First-principles data

With r2SCAN, we obtain for As6Cu6Hf2Ta (P-31m, trigonal) ((11-20) in-plane biaxial strain of -3%) an average volume per atom of 16.2 Å³ per atom.
Calculations on Al (Im-3m) (at 5 GPa) with PBEsol yield an average volume per atom of 15.6 Å³ per atom. Experiment gives Al (Fm-3m) at ambient pressure a volume of 16.60 Å³/atom (diffraction).
With HISS, we obtain for AuCu3-type Ga3Lu an average volume per atom of 18.2 Å³ per atom. In the lab, Ga3Lu (Pm-3m) shows a volume of 18.11 Å³/atom (diffraction).
Calculations on Hf2SnS4Se2 (P-3m1) with r2SCAN+D3(BJ) yield a calculated bandgap energy of 0.81 eV.
Calculations on Cd2Pb3S6Sn (P3m1, trigonal) with r2SCAN yield an average volume per atom of 24.0 Å³ per atom.
Calculations on CoTi2 (I4/mmm, tetragonal) (uniaxially strained by +1.2% along [110]) with HSE06 yield a calculated bandgap energy of 0.00 eV. In experiments on unstrained CoTi2 (Fd-3m), the band gap is 0 eV (a metal, no gap).
Calculations on β-mercuric sulfide (F-43m, cubic) ((001) in-plane biaxial strain of +1.5%) with MS1 yield an average volume per atom of 26.4 Å³ per atom. As measured, unstrained HgS (F-43m) has a volume of 25.05 Å³/atom (diffraction).
Calculations on O4PdRe (P21/c, monoclinic) with SevenNet-l3i5 (machine-learned potential) yield an average volume per atom of 11.6 Å³ per atom.